Calculations on rhombohedral GeSe [R3̄m] with r2SCAN+rVV10 yield an atomic volume of 23.7 Å³ per atom. When GeSe (Pnma) is measured, the volume is 22.57 Å³/atom (diffraction).
With r²SCAN, we obtain for triclinic CsPH [P1] a calculated max. energy gap near EF of 2.211 eV and a calculated energy separation between the highest filled and lowest empty states of 2.211 eV.
With r²SCAN, we obtain for a neutral Ti-on-Rh antisite (site 2 of 3) in ScTi4Rh5 [P4/mmm] (40-atom cell, from the pure elements) an E_f of 2.05 eV.
With r²SCAN, we obtain for a neutral hafnium vacancy (VHf) in tetragonal HfFe₂Al [P4/mmm] (32-site supercell) a density of states within about 0.4 eV of the Fermi energy of 0.597 states/eV per atom, a spin polarization around the Fermi energy of -7.99 %, a cell spin magnetic moment of 21.22 Bohr magnetons and a maximum site-projected spin moment of 2.555 Bohr magnetons.
Calculations on Zr2Ir3Ni3 [Pmmm] with HISS yield a density of states within about 0.4 eV of the Fermi energy of 0.496 states/eV per atom.
Calculations on orthorhombic Ca₄AuGa₃ [Pmm2] with r²SCAN yield a length of lattice vector a of 4.173 Å, a length of lattice vector b of 4.394 Å and a cell parameter along the c axis of 11.29 Å.
Calculations on a neutral aluminum vacancy (VAl) in tetragonal ordered Mg₃Ga₀.₅Al₀.₅ [P4/mmm] (pure-element reservoirs, 64-atom supercell) with PET-OMat-S (machine-learned potential) yield an E_f of 0.51 eV.
With r²SCAN, we obtain for cubic Nb₆WAl [Pm3̄] a length of lattice vector a of 5.196 Å.
Calculations on monoclinic InGaAl₄SbAs₅ [Cm] with PET-OMAD-S (machine-learned potential) yield a polycrystalline longitudinal sound velocity of 4.827 km s⁻¹, a shear sound speed (polycrystalline) of 2.687 km s⁻¹ and a θD from the mean sound velocity of 305.8 K.
With r²SCAN, we obtain for monoclinic Zn₆SeTe₅ [Cm] a calculated max. energy gap near EF of 1.434 eV and a calculated energy separation between the highest filled and lowest empty states of 1.434 eV.
With r²SCAN, we obtain for a neutral zirconium-on-copper antisite (ZrCu) in orthorhombic Sc₂ZrNiCu₂Al₃ [Amm2] (36-site supercell) a mean outward NN displacement Δr around the defect of 0.090 Å and a max. displacement of host atoms of 0.163 Å.
With r2SCAN+D3(BJ), we obtain for selenium-site sulfur (SSe) (site 2 of 4) in monoclinic Hf₂ZrSnSe₈ [P2/m] (1 of 16 replaced) a density of states within about 0.4 eV of the Fermi energy of 0.146 states/eV per atom.
Calculations on a neutral cobalt-on-aluminum antisite (CoAl) (site 1 of 5) in triclinic Mo₂CoAl₉ [P1] (36-site supercell) with r²SCAN yield a mean outward NN displacement Δr around the defect of -0.054 Å and a max. displacement of host atoms of 0.273 Å.
With GGA-PBEsol, we obtain for the (010) surface of Sr2ZnNAs [P21/m] (6.0 Å film) a surface formation energy of 1.01 J m-2.
Calculations on the (010) surface of CuGeO3 [P21/c] (13.5 Å film) with HSE yield a VBM depth below vacuum of 8.06 eV.
With GGA-PBEsol, we obtain for tin-site antimony (SbSn) in monoclinic ZnSnGe₂O₇ [C2] (1 of 4 replaced) a calculated max. energy gap near EF of 1.802 eV and a calculated energy separation between the highest filled and lowest empty states of 0.000 eV.
Calculations on monoclinic InGa₅AlSb₇ [Cm] with r²SCAN yield a length of lattice vector a of 31.31 Å, a length of lattice vector b of 4.385 Å and a cell parameter along the c axis of 6.195 Å.
With evGW@r2SCAN, we obtain for orthorhombic HfGeSi₂O₈ [Cmm2] a calculated max. energy gap near EF of 5.812 eV and a calculated energy separation between the highest filled and lowest empty states of 5.812 eV.
Calculations on the (100) surface of LaAu2ZnGa [I-4m2] (8.6 Å film) with r²SCAN yield a density of states within about 0.2 eV of the Fermi energy of 0.652 states/eV per atom.
Calculations on a neutral zinc vacancy (VZn) (site 3 of 7) in triclinic ordered Mg₀.₁₂₅Zn₀.₈₇₅S₀.₈₇₅Te₀.₁₂₅ [P1] (32-site supercell) with HSE yield a calculated max. energy gap near EF of 1.542 eV and a calculated energy separation between the highest filled and lowest empty states of 1.542 eV.
With r²SCAN, we obtain for a neutral nitrogen vacancy (VN) (next to 3 In, 2 Sc and 1 Y) in monoclinic YSc₂In₃N₆ [Cm] (24-site supercell) (remark: doubtful: the moment doesn't fit the electron count, so bands are partly filled on this k-mesh) a cell spin magnetic moment of 0.771 Bohr magnetons and a maximum site-projected spin moment of 0.091 Bohr magnetons.
Calculations on a neutral Sb-on-As antisite in InGaAsSb [Pmn21] (32-atom cell, from the pure elements) with PET-OMAD-S (machine-learned potential) yield an E_f of 0.28 eV.
Calculations on a neutral nitrogen vacancy (VN) (next to 1 Cr and 5 Nb) in tetragonal Nb₂CrRuN₂ [P4mm] (24-site supercell) with r²SCAN yield a mean outward NN displacement Δr around the defect of -0.030 Å and a max. displacement of host atoms of 0.198 Å.
Calculations on the orthorhombic BiAsSe (110) surface [Pnma] (8.7 Å slab) with GGA-PBEsol yield a surface formation energy of 0.34 J m-2.
Calculations on tetragonal Ta₂WAl [P4/mmm] with rev-vdW-DF2 yield a density of states within about 0.4 eV of the Fermi energy of 0.600 states/eV per atom.
Calculations on Co4NiSi5 [P4/m] with HSE yield a density of states within about 0.4 eV of the Fermi energy of 0.273 states/eV per atom, a spin polarization around the Fermi energy of -41.84 % and a maximum site-projected spin moment of 0.828 Bohr magnetons.
Calculations on In4PAs3 [Pm] with r²SCAN yield a length of lattice vector a of 7.022 Å, a length of lattice vector b of 4.271 Å and a cell parameter along the c axis of 7.406 Å.
Calculations on the cubic Mo₃Zn₂N (001) surface [P4₁32] (8.4 Å slab) with vdW-DF-C09 yield an E_vac − EF of 4.10 eV.
With r²SCAN, we obtain for the (010) surface of Pd5NiGeSi2 [Amm2] (16.9 Å film) a surface formation energy of 1.52 J m-2.
Calculations on hafnium-site scandium (ScHf) in orthorhombic ordered Hf₀.₅Ti₀.₅Te₂ [Imma] (1 of 4 replaced) with GGA-PBEsol yield a density of states within about 0.4 eV of the Fermi energy of 0.401 states/eV per atom.
Calculations on a freestanding sheet of orthorhombic InAlS₃ [Cmc2₁] (2 monolayers) with r2SCAN+rVV10 yield a cleavage energy Ecl of 0.28 J m-2.
Calculations on a neutral titanium vacancy (VTi) in rhombohedral Ti₂Al₂Hf₂C₅ [R3̄m] (33-site supercell) with r²SCAN yield a mean outward NN displacement Δr around the defect of 0.172 Å and a max. displacement of host atoms of 0.186 Å.